DFT results

demicheleite-(Cl) (BiSCl) (Pnma), Bi-site Ge, on 1 of 8 sublattice sites by HSE06+D3(BJ) (remark: doubtful) → calculated largest spacing between adjacent energy levels near the Fermi level 1.421 eV [expt.: undoped BiSCl (Pnma): band gap = 1.9 eV (powder)]
(110) Hf₅Se₄ surface (I4/m), t_film = 7.3 Å by DFT-PBEsol → WF 3.50 eV
NaRhSe2 (R-3m), Cr substituting for Rh, 1 in 7 by DFT (LDA) → net spin magnetisation per cell 3 Bohr magnetons, highest spin moment of any atom 2.904 Bohr magnetons
AgIrRu₆ (P4/mmm), neutral Ag monovacancy, 32-atom cell, chemical potentials of the pure elements by DFT-PBEsol → E_form 1.60 eV
(0001) NbK₂Cl₆ surface (P-3m1), t_film = 11.3 Å by OFR2 → calculated energy gap 0.00 eV
Zn₄Au₂Zr₃ (C2/m) by DFT-PBEsol → calculated energy gap 0.00 eV
(101) PdCo₂Ti₂ surface (P4/mbm), t_film = 5.3 Å by DFT-HSE06 → calculated energy gap 0.00 eV
wurtzite BN, N-site F, on 1 of 36 sublattice sites by SevenNet-l3i5+D3(BJ) (machine-learned potential) → ΔE_sub 0.86 eV
(110) In₃Sc₂La surface (P4/mmm), t_film = 10.2 Å by v2-sregTM → calculated energy gap 0.00 eV
ReIn₆Se₇ (P1), large pair separation by HISS → calculated largest spacing between adjacent energy levels near the Fermi level 1.253 eV, calculated HOMO-LUMO gap 1.253 eV
SnV₃Ta₂ (P6₃/mmc) by vdW-DF-cx → average DOS within approximately ±0.4 eV of the Fermi level 1.101 states/eV per atom
IrNbSr (P4/nmm), Nb-site Zr, on 1 of 8 sublattice sites by DFT-PBEsol → average DOS within approximately ±0.4 eV of the Fermi level 0.822 states/eV per atom